Volume: theory against experiment

C14H20O6 (P-1)
- calculated, r²SCAN+rVV10: 8.79 Å³/atom
- expt.: 9.40 Å³/atom (294 K, diffraction)

orthorhombic LaVO3
- calculated, PBEsol: 11.74 Å³/atom
- calculated, PBE: 12.13 Å³/atom
- calculated, r²SCAN+U+rVV10: 12.03 Å³/atom
- calculated, r2SCAN: 12.03 Å³/atom
- calculated, HSE06: 12.04 Å³/atom
- expt.: 12.08 Å³/atom (diffraction)
- expt.: 12.11 Å³/atom (diffraction)

UPTe (I4/mmm)
- calculated, r2SCAN: 24.43 Å³/atom
- calculated, SevenNet-l3i5 (machine-learned potential): 23.43 Å³/atom
- calculated, LDA: 21.73 Å³/atom
- calculated, PBEsol: 22.15 Å³/atom
- calculated, PBE: 23.61 Å³/atom
- expt.: 23.85 Å³/atom (diffraction)

tetragonal KO2
- calculated, r2SCAN: 16.47 Å³/atom
- calculated, PBE: 17.72 Å³/atom
- calculated, PBEsol: 16.33 Å³/atom
- calculated, LDA: 14.86 Å³/atom
- calculated, HSE06: 17.76 Å³/atom
- expt.: 18.16 Å³/atom (diffraction)

Zn3(AsO4)2 (P21/c)
- calculated, r²SCAN+rVV10: 12.12 Å³/atom
- calculated, r2SCAN: 12.28 Å³/atom
- expt.: 11.87 Å³/atom (diffraction)

Pb2NdAl3O8 (Pn-3m)
- calculated, r2SCAN: 15.54 Å³/atom
- expt.: 15.38 Å³/atom (diffraction)

spinel Lu2CdS4
- calculated, optB88-vdW: 24.56 Å³/atom
- calculated, LDA: 22.9 Å³/atom
- calculated, HSE06: 24.41 Å³/atom
- calculated, PBE: 24.51 Å³/atom
- calculated, PBEsol: 23.47 Å³/atom
- expt.: 23.41 Å³/atom (diffraction)

Nb2Te4O13 (P-1)
- calculated, r2SCAN: 14.71 Å³/atom
- expt.: 14.45 Å³/atom (diffraction)